[r²SCAN+rVV10] TaCuRb₂S₄ (Fddd): average volume per atom = 27.3 Å³ per atom; vs experiment: volume = 28.19 Å³/atom (diffraction)
[r²SCAN] AgRb₂F₄ (I4/mmm): maximum local magnetic moment = 0.56 Bohr magnetons, saturation magnetization = 0.09 T, energetic preference for ferromagnetism over the lowest-lying alternative ordering = 0.0 meV per magnetic atom
[r²SCAN+U] CrLiSiO₄ (Imma): formation energy = -2.68 eV atom⁻¹
[r²SCAN+rVV10] Hf₂ON₂ (I4̄2d): average volume per atom = 12.8 Å³ per atom